Simulation summary

| Crystal | Symmetry | System | Functional | Remark | Result | experiment |
|---|---|---|---|---|---|---|
| AlCr2ScS6 | R3 | - | HSE06 | - | theoretical widest DOS gap near the Fermi level EF 1.543 eV; theoretical E_gap (HOMO-LUMO) 1.543 eV; maximum site-projected spin moment 3.054 μ_B | - |
| Mn2SCl2 | C2/m | neutral S_{Mn} defect, calculated in a cell of 30 atoms | optB86b-vdW+U | - | net spin magnetization integrated over the cell 5.001 μ_B; maximum site-projected spin moment 4.585 μ_B | - |
| Heusler SnNi2Hf | - | - | r²SCAN+rVV10 | - | volume per atom 14.9 Å³ per atom | volume = 15.19 Å³/atom (diffraction) |
| Al4PAs3 | P3m1 | (11-20) surface, 4.0 Å film | HSE06 | - | mean nearest-neighbour distance 2.358 Å; slab thickness d between the centres of the outermost atoms 2.458 Å; shortest interatomic distance d_min 2.292 Å | - |
| PdSr2Ba | Cmcm | (001) slab, film thickness 15.5 Å | r2SCAN | - | mean density of states in a window of roughly ±0.2 eV centred on EF 0.703 states/eV per atom | - |
| Ga3AlP3As | Pmm2 | - | SCAN | - | theoretical widest DOS gap near the Fermi level EF 1.678 eV; theoretical E_gap (HOMO-LUMO) 1.678 eV | - |
| Ca5MgS6 | C2/m | (010) surface, 17.7 Å film | LDA | doubtful: it includes the strain energy of another functional's geometry | surface formation energy 1.06 J m⁻² | - |
| Al8CuPt2Rh | P422 | Ag_{Pt} defect (next to 8 Al and 2 Cu), sublattice concentration 1/4 | vdW-DF-cx | - | mean density of states in a window of roughly ±0.4 eV centred on EF 0.418 states/eV per atom | - |
| copper germanium selenide | P31m | neutral V_{Se} defect (next to 2 Cu and 2 Ge), calculated in a cell of 36 atoms | r²SCAN+SOC | - | mean density of states in a window of roughly ±0.4 eV centred on EF 0.334 states/eV per atom | - |
| Sc2LaNO2 | P-3m1 | (11-20) slab, film thickness 6.4 Å | PBEsol | - | surface formation energy 1.97 J m⁻² | - |
| Sc4C2SSe | P-6m2 | (11-20) surface, 8.6 Å film | HISS+SOC | doubtful: this k-mesh is coarse for a metal | VBM depth below vacuum 4.77 eV | - |
| ordered Sn0.5Ge1.5O3 | R3 | - | rev-vdW-DF2 | - | E_onset (α = 10 μm⁻¹) 3.256 eV; reflectance R at λ = 589 nm 15.88 %; index of refraction at 589 nm 2.325; extinction coefficient κ (λ = 589 nm) 0.000; index of refraction at 193 nm 1.996; extinction coefficient κ (λ = 193 nm) 0.803 | - |
| stannite Cu2CdSnSe4 | I-42m | Ti substituting for Cu, 1 in 10 | PBEsol+DMFT | - | largest paramagnetic-state d-shell local moment at long times 1.848 μ_B; largest unscreened (instantaneous) d-shell local moment 2.143 μ_B | - |
| ZrBa2Li2S5 | C2/m | Zn_{Li} defect, sublattice concentration 1/6 | r2SCAN | - | substitution energy E_sub 1.26 eV | - |
| Sc4BBr3Cl2 | C2/m | - | HSE06 | - | mean density of states in a window of roughly ±0.2 eV centred on EF 0.309 states/eV per atom | - |
| vanadium dioxide | Pbca | - | HSE06 | - | theoretical energy gap 1.71 eV | VO2 (phase not stated): band gap = 0.6 eV (insulating phase) |
| SnYCsCl6 | P312 | (11-20) slab, film thickness 10.8 Å | LDA | - | VBM depth below vacuum 6.66 eV | - |
| ThNF | R-3m | (10-10) surface, 4.6 Å film | r2SCAN | - | VBM depth below vacuum 3.71 eV | - |
| Pb3Zr5 | P6_3/mcm | neutral V_{Pb} defect, calculated in a cell of 32 atoms | r2SCAN | - | average outward relaxation of the first-neighbor shell around the defect -0.042 Å; greatest distance moved by any host atom 0.491 Å | - |
| ScInMnSe3 | Cmcm | - | HSE06 | not the ground state | maximum site-projected spin moment 4.315 μ_B | - |
| ZnCuCsSe2 | Cmme | neutral Cu_{i} defect, calculated in a cell of 30 atoms | HSE06 | - | theoretical widest DOS gap near the Fermi level EF 2.546 eV; theoretical E_gap (HOMO-LUMO) 0.000 eV | - |
| Mg2ZnO3 | P4/mmm | Cd substituting for Zn, 1 in 8 | LDA | doubtful: it includes the strain energy of another functional's geometry | substitution energy E_sub 1.54 eV | - |
| AgHg2AlSe4 | I-42m | - | PBEsol | - | VRH shear modulus G 16.11 GPa; Young's modulus (Voigt–Reuss–Hill average) 44.09 GPa; elastic stiffness coefficient c11 70.44 GPa; elastic stiffness coefficient c12 50.01 GPa; elastic stiffness coefficient c13 49.55 GPa; elastic stiffness coefficient c33 65.34 GPa | - |
| HfFe4Pt | F-43m | neutral Pt vacancy, 24-atom cell | r2SCAN | - | mean density of states in a window of roughly ±0.4 eV centred on EF 0.686 states/eV per atom; spin polarization near EF -51.93 %; maximum site-projected spin moment 2.704 μ_B | - |
| MoTiSi4 | C2/m | - | HSE03 | - | theoretical energy gap 0.00 eV | - |
| Zn2Hg2CdS5 | R3m | In_{Cd} defect, sublattice concentration 1/4 | r2SCAN | - | substitution energy E_sub 0.71 eV | - |
| RuTl2Cl2Br4 | C2/m | (001) slab, film thickness 17.5 Å | HSE06 | - | theoretical energy gap 1.17 eV | - |
| Co3Nb | Pmmn | (100) slab, film thickness 8.2 Å | PBEsol | - | magnetic moment per atom 0.61 μ_B/atom | - |
| zirconium disulfide | R-3m | two-dimensional (2D) nanosheet, 1-layer slab | r²SCAN+D3(BJ)-ATM | - | cleavage energy Ecl 0.24 J m⁻² | - |
| K2IrF6 | P-3m1 | neutral F interstitial, 27-atom cell | r²SCAN+D3(BJ)-ATM | - | net spin magnetization integrated over the cell 2 μ_B; maximum site-projected spin moment 0.592 μ_B | - |
| Sr2AuAg3Al4 | P-4m2 | neutral Ag-on-Al antisite (site 2 of 3), 30-atom cell | PBEsol | - | mean density of states in a window of roughly ±0.4 eV centred on EF 0.497 states/eV per atom | - |
| Ag2BiF8 | C2/m | - | r²SCAN+D3(BJ) | - | mean density of states in a window of roughly ±0.4 eV centred on EF 0.364 states/eV per atom | - |